Ga3 Gd3 Ho2 (P6_3/mcm, no. 193) was studied in PBE+U, where its cell volume per atom equals 26.6 Å3/atom.
elemental iron (Im-3m, no. 229) (initial structure: BCC) was studied in GGA-PBEsol, where its cell volume per atom equals 10.9 Å3/atom. As measured, Fe (Im-3m) has a volume of 11.70 Å³/atom (8 K, diffraction).
LaAs (P63/mmc) (started as NiAs type) was studied in SevenNet-0 (machine-learned potential), where its cell volume per atom equals 30.0 Å3/atom. In the lab, LaAs (Fm-3m) shows a volume of 29.09 Å³/atom (diffraction).
L12 Pt3Zn (Pm-3m) was studied in PET-MAD-S 1.6 (machine-learned potential), where its cell volume per atom equals 14.8 Å3/atom. In the lab, it shows a volume of 14.75 Å³/atom (diffraction).
Fe2PtPdNi8 (Pm) (-4.5% uniaxial strain along [001]) was studied in SevenNet-l3i5 (machine-learned potential), where its cell volume per atom equals 11.6 Å3/atom.
Co1 Ge1 Ni1 Si1 (P2_1, no. 4) was studied in PET-MAD-S 1.6 (machine-learned potential), where its cell volume per atom equals 11.5 Å3/atom.
Pd2GeSi (P21) was studied in PET-OMAD-S (machine-learned potential) (remark: doubtful: it relaxed to a cell whose proportions differ from the given one's by over 8%), where its cell volume per atom equals 14.8 Å3/atom.
Within CHGNet 0.3.0 (machine-learned potential), As1 Au2 Bi1 O8 (C2, no. 5) (uniaxial strain ε = +1% along [100]) is found to have a cell volume per atom of 16.9 Å3/atom.
Within r²SCAN+rVV10, Ge2SiC (R3m) is found to have a cell volume per atom of 19.7 Å3/atom.
Bi1 Li1 O6 Sn1 Ti1 (R3, no. 146) (uniaxial strain ε = +1.5% along [11-20]) was studied in PET-OMat-S (machine-learned potential), where its cell volume per atom equals 12.5 Å3/atom.
Within GGA-PBE, Nb1 Si6 Ta2 (C222, no. 21) (-0.5% (001) biaxial strain) is found to have a cell volume per atom of 14.6 Å3/atom.
rutile-type iron difluoride was studied in GGA-PBEsol, where its cell volume per atom equals 12.0 Å3/atom. When it is measured, the volume is 12.17 Å³/atom (diffraction).
Within PET-MAD-S 1.6 (machine-learned potential), Hf1 S8 Si2 Zr1 (P422, no. 89) is found to have a cell volume per atom of 18.6 Å3/atom.
Within MACE-MPA-0 (machine-learned potential), Hf1 N1 W1 (Cmmm, no. 65) is found to have a cell volume per atom of 14.0 Å3/atom.
Within GGA-PBEsol, Li2 O2 Zn1 (P-3m1, no. 164) is found to have a cell volume per atom of 8.7 Å3/atom.
wurtzite GaSb (P63mc) was studied in SevenNet-0 (machine-learned potential), where its cell volume per atom equals 30.0 Å3/atom.
monoclinic caustic soda (P2_1/m, no. 11) (+1.5% (010) biaxial strain) was studied in GGA-PBEsol, where its cell volume per atom equals 10.6 Å3/atom. Experiment gives unstrained NaOH (P21/m) a volume of 10.98 Å³/atom (diffraction).
Within GGA-PBEsol, HfTi2NbN4 (Pmm2) (at 3 GPa) is found to have a cell volume per atom of 10.1 Å3/atom.
Within MACE-MPA-0 (machine-learned potential), lacunar spinel Mo4GaSe8 (-1.2% (110) biaxial strain) is found to have a cell volume per atom of 20.7 Å3/atom. Measurements on unstrained Mo4GaSe8 (F-43m) find a volume of 20.26 Å³/atom (diffraction).
Hf1 Mo2 P6 Sr1 (Pma2, no. 28) (+1% (001) biaxial strain) was studied in GGA-PBEsol, where its cell volume per atom equals 17.5 Å3/atom.
HfZr3S8 (P-4m2) was studied in vdW-DF, where its cell volume per atom equals 21.8 Å3/atom.
Au5 Ba1 (P6/mmm, no. 191) was studied in r²SCAN, where its cell volume per atom equals 22.6 Å3/atom. Experimentally, it has a volume of 21.23 Å³/atom (diffraction).
β-Si3N4 (P63/m) (+1.5% biaxial strain in the (0001) plane) was studied in GGA-PBE, where its cell volume per atom equals 10.9 Å3/atom. When unstrained Si3N4 (P63/m) is measured, the volume is 10.39 Å³/atom (200 K, diffraction).
Cs2PbSnI6 (P4/m) (-2.4% biaxial strain in the (001) plane) was studied in GGA-PBEsol, where its cell volume per atom equals 44.6 Å3/atom.